Calculated properties

Compound & Symmetry & Case & Functional & Remark & Result & experiment \\
\hline
Mg$_6$IrPd$_2$ & P$\bar{3}$m1, #164 & - & HSE06 & - & energy of formation -0.48 eV/atom & - \\
LaRhAl$_5$ & P4/mmm, #123 & - & SCAN+rVV10 & - & volume 19.0 Å³/atom & - \\
D019 Ti3In & P63/mmc & - & r²SCAN & - & lattice constant a 5.899 Å; lattice constant c 4.772 Å; density 5.967 g/cm³; mean distance to the nearest neighbour 2.928 Å & a = 5.89 Å (D0_19 (Ni3Sn type), 298 K, X-ray diffraction) \\
CuNbAl$_2$ & P4/mmm, #123 & - & HSE06 & - & energy of formation -0.42 eV/atom & - \\
Hg3Mg3Se5Te & P3m1 & - & r²SCAN & - & energy of formation -0.79 eV/atom & - \\
beryllium telluride & P4$_2$/mnm, #136 & +2% uniaxial deformation along [110] & HISS+SOC & - & calculated band gap 2.55 eV & unstrained BeTe (F-43m): band gap = 2.8 eV (indirect) \\
La$_2$AsTe & P4/mmm, #123 & - & LDA & - & volume 29.9 Å³/atom & - \\
N & P42/mnm & at 2 GPa & rVV10 & without LO-TO splitting & top optical phonon 2322 cm-1 & N2 (Pa-3) at ambient pressure: highest zone-centre phonon = 2328 cm⁻¹ (Raman) \\
HgZn$_4$SeTe$_4$ & Cm, #8 & under biaxial strain of -0.75% in the (001) plane & PBEsol & - & calculated band gap 0.42 eV & - \\
PtPd$_5$GeSi$_2$ & Amm2, #38 & - & SOGGA11 & - & volume 15.1 Å³/atom & - \\
SrCaZn$_2$Cl$_8$ & I$\bar{4}$, #82 & under +5.4% shear between [001] and [110] & PBEsol & - & calculated band gap 4.36 eV & - \\
Zn2LaCu & F-43m & - & vdW-DF2 & - & density of states within about 0.2 eV of the Fermi level 0.432 states/eV per atom; mean Fermi velocity 4.772 10⁵ m/s & - \\
K$_3$NaMoWO$_8$ & P3m1, #156 & -0.5% uniaxial deformation along [11$\bar{2}$0] & PBEsol & - & volume 17.0 Å³/atom & - \\
Al3InGa2As2P4 & C2 & - & HSE06 & - & volume 22.0 Å³/atom & - \\
Ga$_7$P$_2$As$_3$Sb$_2$ & R3m, #160 & - & HLE17 & - & calculated band gap 0.00 eV & - \\
ScZr$_2$ZnN & P4/mmm, #123 & - & PET-OMat-S (machine-learned potential) & - & elastic constant C44 79.82 GPa; Poisson's ratio (Hill average) 0.237; longitudinal speed of sound in a polycrystal 6.393 km/s; transverse speed of sound in a polycrystal 3.753 km/s; elastic Debye temperature 478.2 K & - \\
CSi$_7$ & Pmm2, #25 & - & r²SCAN & - & volume 17.3 Å³/atom & - \\
fluorine & I4/m, #87 & - & rVV10 & doubtful: two programs disagree under rVV10 & calculated band gap 2.63 eV & - \\
SrCa$_2$O$_3$ & P$\bar{3}$m1, #164 & - & LDA & - & hole mass (harmonic mean over directions) 0.805 m_e; shear modulus (Hill average) 76.54 GPa; Young's modulus (Hill average) 189.1 GPa; elastic constant C11 214.6 GPa; elastic constant C12 67.30 GPa & - \\
MgCd$_2$HgSe$_4$ & I$\bar{4}$2m, #121 & - & PET-MAD-S 1.6 (machine-learned potential) & - & energy of formation -0.81 eV/atom & - \\
SrGaP & P3m1 & - & BEEF-vdW & - & volume 25.5 Å³/atom & - \\
NaAlPH & P6$_3$mc, #186 & at a pressure of 10 GPa & PBEsol & - & static permittivity 9.0 & - \\
HfNbCN & R3m, #160 & - & r²SCAN & - & density of states within about 0.2 eV of the Fermi level 0.327 states/eV per atom; mean Fermi velocity 6.764 10⁵ m/s; Drude plasma energy (mean over directions) 6.439 eV; Drude plasma energy (in the basal plane) 7.105 eV; Drude plasma energy (along c) 4.842 eV; resistivity times mean free path, ρλ (mean over directions) 9.163 10⁻¹⁶ Ω m² & - \\
tau-MnAl & P4/mmm & -1% uniaxial strain along [100] & HISS & doubtful; without LO-TO splitting & top optical phonon 272 cm-1 & - \\
ZrMoSn$_2$S$_8$ & C2/m, #12 & - & PBEsol & - & bulk modulus 34 GPa & - \\
Ti$_3$Cu & P4/mmm, #123 & - & LDA & doubtful & mean Fermi velocity 2.108 10⁵ m/s & - \\
TaTiRu$_{10}$ & Imm2, #44 & - & SevenNet-l3i5 (machine-learned potential) & - & energy of formation -0.11 eV/atom & - \\
AuBiOTe & Cmme & at 1.5 GPa & PBEsol & - & volume 20.8 Å³/atom & - \\
Ga2AlInTeSe3 & Cm, monoclinic & +1.6% isotropic strain within the (100) plane & LDA & - & volume 27.0 Å³/atom & - \\
Hg$_5$S$_4$Te & R3m, #160 & - & r²SCAN & - & energy of formation -0.19 eV/atom & - \\
Sr2Ca3Bi2O2 & P-4m2 & - & HSE06 & - & calculated band gap 1.31 eV & - \\
NaMgCuF$_6$ & P312, #149 & - & HISS & - & volume 12.4 Å³/atom & - \\